{"formula": "In3AlSbAs3", "sg": "R3m", "xc": "r2SCAN meta-GGA", "mean atomic volume [Å³/atom]": 28.7}
{"formula": "Cs2KOI", "sg": "No. 123", "xc": "DFT-LDA", "mean atomic volume [Å³/atom]": 33.4}
{"formula": "cubic GaN", "case": "+1.5% uniaxial strain along [111]", "xc": "Tersoff (force field)", "mean atomic volume [Å³/atom]": 11.5, "experimental value": "unstrained GaN (P63mc): volume = 11.52 Å³/atom (diffraction)"}
{"formula": "FrIrF6", "sg": "R-3", "xc": "r2SCAN meta-GGA", "remark": "doubtful: two programs disagree under PBEsol", "mean atomic volume [Å³/atom]": 18.5}
{"formula": "Pd4CuGaAs", "sg": "P4/mmm", "xc": "HISS+SOC", "mean atomic volume [Å³/atom]": 15.0}
{"formula": "Y2Co3Ge", "sg": "No. 166", "xc": "PET-OMat-S (machine-learned potential)", "mean atomic volume [Å³/atom]": 15.8}
{"formula": "In2O3", "sg": "No. 60", "case": "+3% biaxial strain in the (010) plane", "xc": "HSE06 hybrid DFT", "mean atomic volume [Å³/atom]": 12.7, "experimental value": "unstrained In2O3 (R-3c): volume = 12.61 Å³/atom (diffraction)"}
{"formula": "LiScRhAs", "sg": "No. 216", "xc": "DFT (PBEsol)", "mean atomic volume [Å³/atom]": 14.4}
{"formula": "AuCd2GaTe4", "sg": "No. 121", "xc": "r2SCAN meta-GGA", "mean atomic volume [Å³/atom]": 32.6}
{"formula": "BaCu3O4", "sg": "No. 65", "case": "+4.5% uniaxial strain along [001]", "xc": "CHGNet 0.3.0 (machine-learned potential)", "mean atomic volume [Å³/atom]": 15.7, "experimental value": "unstrained BaCu3O4 (Cmmm): volume = 14.80 Å³/atom (diffraction)"}
{"formula": "Mg2Au4Se3S5", "sg": "P1", "xc": "PBEsol0", "mean atomic volume [Å³/atom]": 19.7}
{"formula": "K2PbHgCl6", "sg": "No. 146", "xc": "vdW-DF2", "mean atomic volume [Å³/atom]": 32.7}
{"formula": "HfS2", "sg": "No. 29", "xc": "DFT (PBEsol)", "mean atomic volume [Å³/atom]": 19.1}
{"formula": "wolframite-type MgMoO4", "sg": "P2/c", "case": "-1.2% biaxial strain in the (001) plane", "xc": "DFT (PBEsol)", "mean atomic volume [Å³/atom]": 10.7, "experimental value": "unstrained MgMoO4 (C2/m): volume = 13.23 Å³/atom (293 K, diffraction)"}
{"formula": "In4PAs2Sb", "sg": "No. 111", "xc": "DFT-LDA", "mean atomic volume [Å³/atom]": 28.0}
{"formula": "PdNiGe", "sg": "No. 129", "xc": "DFT (PBEsol)", "mean atomic volume [Å³/atom]": 13.3}
{"formula": "RbGeSbBr6", "sg": "P312", "case": "+1% uniaxial strain along [0001]", "xc": "DFT (PBEsol)", "mean atomic volume [Å³/atom]": 37.7}
{"formula": "NaCl-type GaAs", "xc": "DFT (PBEsol)", "mean atomic volume [Å³/atom]": 18.7, "experimental value": "GaAs (F-43m): volume = 22.59 Å³/atom (diffraction)"}
{"formula": "Cd3Hg2Se5", "sg": "R3m", "case": "-0.5% biaxial strain in the (10-10) plane", "xc": "Stillinger-Weber (force field)", "mean atomic volume [Å³/atom]": 27.7}
{"formula": "NbP2", "sg": "No. 12", "case": "+0.5% biaxial strain in the (001) plane", "xc": "DFT (PBEsol)", "mean atomic volume [Å³/atom]": 15.7}
{"formula": "MgPt3O6", "sg": "No. 65", "xc": "PET-OMAD-S (machine-learned potential)", "mean atomic volume [Å³/atom]": 11.1}
{"formula": "SnGe2C", "sg": "No. 160", "case": "at 4 GPa", "xc": "vdW-DF-cx", "mean atomic volume [Å³/atom]": 18.9}
{"formula": "Ca3Al2O6", "sg": "I4/mmm", "case": "at 6 GPa", "xc": "r2SCAN meta-GGA", "mean atomic volume [Å³/atom]": 11.1, "experimental value": "Ca3Al2O6 (Pm-3m) at ambient pressure: volume = 13.43 Å³/atom (diffraction)"}
{"formula": "TiSe3", "sg": "P21/m", "xc": "DFT-LDA", "mean atomic volume [Å³/atom]": 20.1}